According to HSE, ZrWSi (Fmmm) has a volume of 16.2 Å³ per atom.

According to SevenNet-l3i5 (machine-learned potential), hexagonal Zr6RuIn2 (P-62m) has an E_f of -0.30 eV per atom.

At the GGA-PBEsol level, monoclinic Na2CdSiS3Te (Cm) shows a harmonic mean of the directional hole effective masses of 0.916 m_e, a G_Hill of 11.67 GPa, a Young's modulus (Voigt–Reuss–Hill average) of 31.29 GPa, a Poisson's ratio (Hill) of 0.341 and an isotropic aggregate V_P of 3.745 km/s.

At the MACE-MPA-0 (machine-learned potential) level, KNaHOCl (Pm) shows a volume of 19.1 Å³ per atom.

At the PET-OMat-S (machine-learned potential) level, trigonal Rh3Zn2Sb (P-3m1) (+1% [11-20] uniaxial strain) shows an energy relative to the unstrained structure of 0.612 meV atom⁻¹ and a uniaxial stress σ (positive in tension) of 1.363 GPa.

According to GGA-PBEsol, orthorhombic Cu2SiSe3 (Cmc21) has a harmonic mean of the directional hole effective masses of 0.596 m_e, a G_Hill of 30.85 GPa, a Young's modulus (Voigt–Reuss–Hill average) of 81.43 GPa, a Poisson's ratio (Hill) of 0.320 and an isotropic aggregate V_P of 4.662 km/s.

At the HSE level, orthorhombic SrIr2B2 (Fddd) shows a mean density of states in a window of roughly ±0.2 eV centred on E_F of 0.111 states/eV per atom.

According to r²SCAN, tetragonal BaAl2AgSi (I4mm) has a volume of 22.2 Å³ per atom.

According to PBEsol+D3, monoclinic Rb3NaAuICl2 (Pm) (shear strain of +0.75% between the [100] and [010] directions) has a theoretical min. direct gap of 3.022 eV.

At the GGA-PBEsol level, trigonal MgZn2O3 (P3m1) (+3% (0001) biaxial strain) shows a volume of 12.3 Å³ per atom.

At the HSEsol level, tetragonal Rb2WOCl5 (I4mm) shows a theoretical E_gap of 0.00 eV.

At the rVV10 level, trigonal Sn4GeS4Se6 (P3m1) (remark: doubtful: the gap is so narrow that the bands may be crossed or inverted) shows a theoretical E_gap of 0.06 eV.

At the MACE-MPA-0 (machine-learned potential) level, rhombohedral Ni3Cu2 (R-3m) (under 8 GPa) shows a volume of 10.8 Å³ per atom.

According to HSE, monoclinic PdGeS3 (C2/m) has a theoretical E_gap of 2.22 eV.

At the HSE level, Lu3GeSe2 (Immm) shows a volume of 23.1 Å³ per atom.

According to r²SCAN, Al3AsSb2 (P3m1) (-2.4% biaxial strain in the (0001) plane) (remark: without LO-TO splitting) has a maximum zone-center phonon frequency (no LO-TO splitting) of 371 cm^-1.

According to r²SCAN, orthorhombic SrPb4Se5 (Immm) has a harmonic mean of the directional hole effective masses of 0.215 m_e.

According to r²SCAN+D3(BJ)-ATM, monoclinic Mg2Ge3O8 (C2/m) has a direction-averaged optical dielectric constant of 3.284 and a directionally averaged long-wavelength refractive index of 1.812.

When unstrained W2B (I4/mcm) is measured, the volume is 12.26 Å³/atom (diffraction). At the r²SCAN+SOC level, tetragonal W2B (I4/mcm) (+4.5% [100] uniaxial strain) shows a volume of 12.5 Å³ per atom.

According to HSE, trigonal MoSiGe (P3212) (under 3 GPa) has a volume of 13.8 Å³ per atom.

At the SevenNet-l3i5 (machine-learned potential) level, orthorhombic Pb4Se3Te (Cmmm) shows an E_f of -0.52 eV per atom.

According to r²SCAN, orthorhombic B3As2Sb (Imm2) (+3% [010] uniaxial strain) has an energy relative to the unstrained structure of 11.14 meV atom⁻¹ and a uniaxial stress σ (positive in tension) of 7.721 GPa.

At the r²SCAN level, tetragonal TiMoRu (P4/nmm) shows a volume of 14.9 Å³ per atom.

In the lab, PdSe2 (Pbca) shows a volume of 21.20 Å³/atom (diffraction). According to revTPSS, 1T-PdSe2 (P-3m1) has a volume of 19.8 Å³ per atom.

According to BEEF-vdW, hexagonal Mg2Mn3O8 (P63mc) has a volume of 10.6 Å³ per atom.

At the r²SCAN+D3(BJ) level, LuBrI2 (P21/m) (+0.75% biaxial strain in the (010) plane) (remark: without LO-TO splitting) shows a maximum zone-center phonon frequency (no LO-TO splitting) of 164 cm^-1.

At the PET-MAD-S 1.6 (machine-learned potential) level, rhombohedral Ir4Bi4Se3S (R3) shows a volume of 21.0 Å³ per atom.

Experimentally, unstrained PbTe (Fm-3m) has a band gap of 0.29 eV (bulk). According to AM05, rock-salt PbTe (Fm-3m) (+0.75% uniaxial strain along [110]) has a theoretical E_gap of 0.74 eV.

At the evGW@r²SCAN level, rhombohedral NaLaIn2Br6 (R3) shows a theoretical min. direct gap of 6.335 eV.

At the SevenNet-l3i5 (machine-learned potential) level, tetragonal Ti2HfRh3 (P4/mmm) shows a volume of 15.9 Å³ per atom.

According to r²SCAN, trigonal MgZn7O8 (P3m1) (-3% (0001) biaxial strain) has an energy relative to the unstrained structure of 15.19 meV atom⁻¹ and a ⟨σ_∥⟩ (tension positive) of -7.003 GPa.

According to mBEEF, rhombohedral Sc2SnSb (R-3m) has a theoretical E_gap of 0.00 eV.